Calculated properties

| Formula | Space group | Case | Functional | Remark | Result | expt. |
|---|---|---|---|---|---|---|
| WSeTe | Cm | - | rVV10 | - | length of lattice vector a 28.29 Å; b-axis length 3.472 Å; c-axis lattice parameter 6.005 Å; density ρ 8.989 g/cm^3; mean nearest-neighbor separation 2.639 Å; interaxial angle β in the conventional cell 102.0 degrees | - |
| Pb$_2$HfTiO$_6$ | P4mm | -1.6% (110) biaxial strain | DFT-PBEsol | - | hole effective mass m$_h$* harmonically averaged over directions 0.471 m_0; energy relative to the unstrained structure 5.783 meV/atom; mean in-plane stress (negative in compression) -4.236 GPa | - |
| In$_2$AlP$_3$ | P3m1 | - | PBE0@PBE | - | calculated direct band gap 2.605 eV | - |
| SnPtS$_3$Se | - | freestanding sheet, uniaxial ε = +1.5% along the shortest lattice translation | PBE0@PBE | doubtful | electron affinity χ 4.51 eV | - |
| LaIn$_3$ | Pm$\bar{3}$m | - | vdW-DF-cx | - | ΔH$_f$ -0.50 eV atom⁻¹ | formation enthalpy = -49.94 kcal/mol, or -0.5414 eV/atom (AuCu3 type, 298 K, DTA) |
| Se3Cl2 | P21/c | +2.4% uniaxial strain along [100], other dimensions held | DFT (LDA) | doubtful | CBM effective mass 1.05 m_0 | - |
| MoC | F-43m | - | DFT-PBEsol | - | volume 12.5 A^3/atom | - |
| Cd2SSe | P4/mmm | - | revPBE | doubtful | DOS near E$_F$ (about ±0.2 eV) 0.086 states/eV per atom | - |
| ZrTiO$_4$ | Pmn2$_1$ | -2% (001) biaxial strain | DFT-PBEsol | - | hole effective mass m$_h$* harmonically averaged over directions 3.563 m_0; energy relative to the unstrained structure 1.722 meV/atom; mean in-plane stress (negative in compression) -0.624 GPa | - |
| TiWO5 | Amm2 | +1.2% biaxial strain in the (001) plane | DFT-PBE | - | volume 13.5 A^3/atom | - |
| alpha-Si3N4 | P31c | -2.4% biaxial strain in the (10-10) plane | PBE+D3(BJ) | - | calculated band gap 4.30 eV | unstrained Si3N4 (P31c): optical gap = 5.6 eV (powder, diffuse reflectance edge) |
| Y$_4$InN$_5$ | R$\bar{3}$m | - | PET-OMat-S (machine-learned potential) | - | elastic tensor component C$_{44}$ 86.13 GPa; ν$_H$ 0.241; longitudinal sound velocity v$_l$ (polycrystalline) 6.732 km s⁻¹; transverse acoustic velocity v$_T$ in polycrystalline form 3.934 km s⁻¹; θ$_D$^el 534.3 K | - |
| PbZnSSe | R3m | - | DFT-PBE | - | elastic tensor component C$_{13}$ 22.94 GPa; elastic tensor component C$_{33}$ 75.58 GPa; elastic tensor component C$_{44}$ 10.28 GPa; ν$_H$ 0.336; longitudinal sound velocity v$_l$ (polycrystalline) 3.158 km s⁻¹; transverse acoustic velocity v$_T$ in polycrystalline form 1.569 km s⁻¹ | - |
| Ca$_4$BiI$_5$ | I4/mmm | - | PBE+D3(BJ) | - | volume 40.8 A^3/atom | - |
| MgCd$_2$ZnO$_4$ | P3m1 | - | HSE06@PBE | - | calculated direct band gap 1.800 eV | - |
| PbSiCl6 | C2 | +1.2% uniaxial strain along [100] | PBE+D3(BJ) | - | hole effective mass m$_h$* harmonically averaged over directions 2.232 m_0; energy relative to the unstrained structure 0.120 meV/atom; uniaxial stress (+ tensile, − compressive) 0.180 GPa | - |
| B2 IrAl | Pm$\bar{3}$m | -2% axial strain in the [111] direction | DFT-r2SCAN | - | calculated band gap 0.00 eV | - |
| InAl$_2$N$_3$ | Cmc2$_1$ | - | r2SCAN+rVV10 | - | CBM effective mass 0.26 m_0 | - |
| InGaP$_2$ | P3m1 | biaxially strained by +1.6% in the (0001) plane, cell otherwise fixed | HSE06@PBE | - | calculated band gap 1.21 eV | InGaP2 (phase not stated): band gap = 1.83 eV (p-type layer in tandem cell) |
| Tl$_3$AsSe$_3$ | R3m | - | DFT-r2SCAN | - | lowest zone-center optical phonon frequency (negative if imaginary) 18.97 cm-1 | - |
| V2SiGe3 | Amm2 | - | RPBE | - | DOS near E$_F$ (about ±0.2 eV) 0.464 states/eV per atom | - |
| HfZrIn | Ima2 | - | DFT (LDA) | - | density ρ 10.04 g/cm^3; mean nearest-neighbor separation 2.809 Å; length of lattice vector a 5.495 Å; b-axis length 6.803 Å; c-axis lattice parameter 6.809 Å; average distance from the In site to its 10 nearest neighbors 2.902 Å | - |
| Ba2BiNbO6 | P4/mmm | - | MACE-MPA-0 (machine-learned potential) | - | bulk elastic modulus 106 GPa | - |
| Ba2RuSnO6 | P4/mmm, no. 123 | +1% equibiaxial strain in (001), other strain components zero | DFT-PBEsol | doubtful | spin polarization around the Fermi energy 4.45 %; largest single-site spin moment (m$_{max}$) 0.814 μB | - |
| TlPbI$_3$ | Pm$\bar{3}$m | under 4 GPa | rVV10 | without LO-TO splitting | highest optical phonon frequency at Γ 151 cm-1 | - |
| BaSrHfSnO$_6$ | P4/n | - | LAK | - | CBM effective mass 0.39 m_0 | - |
| LiZnBiS$_4$ | I$\bar{4}$ | under 0.5 GPa | HSE06@PBE | - | calculated band gap 1.51 eV | - |
| Fe$_2$Co$_2$PtNi | P4mm | +3.6% (001) biaxial strain | DFT-PBE | - | total magnetic moment per atom 1.65 Bohr magnetons per atom | - |
| rutile WO$_2$ | - | +2.4% (001) biaxial strain | DFT (LDA) | - | energy relative to the unstrained structure 27.53 meV/atom; mean in-plane stress (negative in compression) 16.72 GPa | - |
| Ga3AlP4 | P-4m2 | - | GFN1-xTB (tight binding) | - | Hill-averaged shear modulus G$_H$ 34.38 GPa; modulus of elasticity (Hill average) 88.56 GPa; elastic tensor component C$_{11}$ 120.7 GPa; elastic tensor component C$_{12}$ 35.40 GPa; elastic tensor component C$_{13}$ 52.98 GPa; elastic tensor component C$_{33}$ 102.3 GPa | - |
| NaBaZrBiO$_6$ | F$\bar{4}$3m | +1% (001) biaxial strain | DFT-PBEsol | doubtful | CBM effective mass 0.33 m_0 | - |
| PbNb$_2$O$_6$ | R3 | -1% (0001) biaxial strain | HSE06@PBE | - | calculated band gap 4.58 eV | - |